Computed values

QSGW with the vertex gives TeSeO₄ in P4₂/m a vertex-corrected QSGW band gap of 6.16 eV and a minimum vertical gap E_g,dir at the vertex-corrected QSGW level of 6.22 eV.
QSGW with the vertex gives GaAs a vertex-corrected QSGW band gap of 1.72 eV and a minimum vertical gap E_g,dir at the vertex-corrected QSGW level of 1.72 eV. As measured, GaAs (F-43m) has a band gap of 1.43 eV (zincblende) and a band gap of 1.42 eV (300 K).
QSGW with the vertex predicts that β-SnWO₄ has a vertex-corrected QSGW band gap of 6.21 eV and a minimum vertical gap E_g,dir at the vertex-corrected QSGW level of 6.21 eV. In the lab, it shows a band gap of 2.7 eV (β (cubic), direct, approximate).
QSGW with the vertex predicts that Zn5Ga12O2N14 in Imm2 has a vertex-corrected QSGW band gap of 3.20 eV.
QSGW with the vertex predicts that chalcopyrite MgSiAs₂ in I4̄2d has a vertex-corrected QSGW band gap of 2.23 eV and a minimum vertical gap E_g,dir at the vertex-corrected QSGW level of 2.23 eV. In the lab, it shows a band gap of 1.83 eV and an optical gap of 1.83 eV (at an unstated temperature).
QSGW with the vertex gives Ga₄As₂S₃ in Cmc2₁ a vertex-corrected QSGW band gap of 3.16 eV and a minimum vertical gap E_g,dir at the vertex-corrected QSGW level of 3.16 eV.
QSGW with the vertex gives RbBiO₂ in C2/c a vertex-corrected QSGW band gap of 4.30 eV and a minimum vertical gap E_g,dir at the vertex-corrected QSGW level of 4.30 eV.
QSGW with the vertex predicts that SiCH3 in P-3 has a vertex-corrected QSGW band gap of 2.92 eV and a minimum vertical gap E_g,dir at the vertex-corrected QSGW level of 2.92 eV.
QSGW with the vertex predicts that In₂GaAlP₄ in I4̄2m has a vertex-corrected QSGW band gap of 2.32 eV and a minimum vertical gap E_g,dir at the vertex-corrected QSGW level of 2.32 eV. In the lab, Al0.25Ga0.25In0.5P (alloy, F-43m) shows a band gap of 2.25 eV (disordered alloy, at direct-indirect crossover composition).
QSGW with the vertex gives Cs₄Cd₃Te₇ in Cm a vertex-corrected QSGW band gap of 1.72 eV and a minimum vertical gap E_g,dir at the vertex-corrected QSGW level of 1.78 eV.
QSGW with the vertex gives In₂AlN₃ in Cmc2₁ a vertex-corrected QSGW band gap of 2.65 eV and a minimum vertical gap E_g,dir at the vertex-corrected QSGW level of 2.65 eV.
QSGW with the vertex gives InGeSe in P3̄m1 a vertex-corrected QSGW band gap of 1.27 eV and a minimum vertical gap E_g,dir at the vertex-corrected QSGW level of 1.27 eV.
QSGW with the vertex gives Sr₂GaNbO₆ in Fm3̄m a vertex-corrected QSGW band gap of 6.06 eV and a minimum vertical gap E_g,dir at the vertex-corrected QSGW level of 6.06 eV. As measured, Sr2GaNbO6 (I4/m) has a band gap of 3.8 eV (powder, diffuse reflectance).
QSGW with the vertex predicts that Ga2GeTe in Pmn21 has a vertex-corrected QSGW band gap of 0.59 eV and a minimum vertical gap E_g,dir at the vertex-corrected QSGW level of 0.62 eV.
QSGW with the vertex predicts that SnO in P2₁3 has a vertex-corrected QSGW band gap of 3.50 eV and a minimum vertical gap E_g,dir at the vertex-corrected QSGW level of 3.50 eV. Experimentally, SnO (P4/nmm) has a band gap of 0.7 eV (indirect, optical absorption) and a smallest direct gap of 2.5 eV.
QSGW with the vertex predicts that ZnBeGe₂N₄ in I4̄ has a vertex-corrected QSGW band gap of 4.50 eV and a minimum vertical gap E_g,dir at the vertex-corrected QSGW level of 4.50 eV.
QSGW with the vertex predicts that Tl₂HgSnTe₄ in I4̄2m has a vertex-corrected QSGW band gap of 0.63 eV and a minimum vertical gap E_g,dir at the vertex-corrected QSGW level of 1.08 eV.
QSGW with the vertex gives AsP₇ in R3 a vertex-corrected QSGW band gap of 1.72 eV and a minimum vertical gap E_g,dir at the vertex-corrected QSGW level of 1.87 eV.
QSGW with the vertex gives GaBP2 in I-42d a vertex-corrected QSGW band gap of 1.90 eV and a minimum vertical gap E_g,dir at the vertex-corrected QSGW level of 2.01 eV.
QSGW with the vertex predicts that LiBeSb in P6₃mc has a vertex-corrected QSGW band gap of 1.55 eV and a minimum vertical gap E_g,dir at the vertex-corrected QSGW level of 2.00 eV.
QSGW with the vertex predicts that KAuH3 in I4/mmm has a vertex-corrected QSGW band gap of 2.86 eV and a minimum vertical gap E_g,dir at the vertex-corrected QSGW level of 2.91 eV.
QSGW with the vertex predicts that Y₃AsN₄ in R3m has a vertex-corrected QSGW band gap of 1.44 eV and a minimum vertical gap E_g,dir at the vertex-corrected QSGW level of 2.39 eV.
QSGW with the vertex gives WMoSe₂S₂ in P6̄m2 a vertex-corrected QSGW band gap of 0.91 eV and a minimum vertical gap E_g,dir at the vertex-corrected QSGW level of 1.07 eV. In the lab, WMoSe2S2 (alloy, P63/mmc) shows an optical gap of 1.74 eV (nanostructure, UV-Vis absorbance).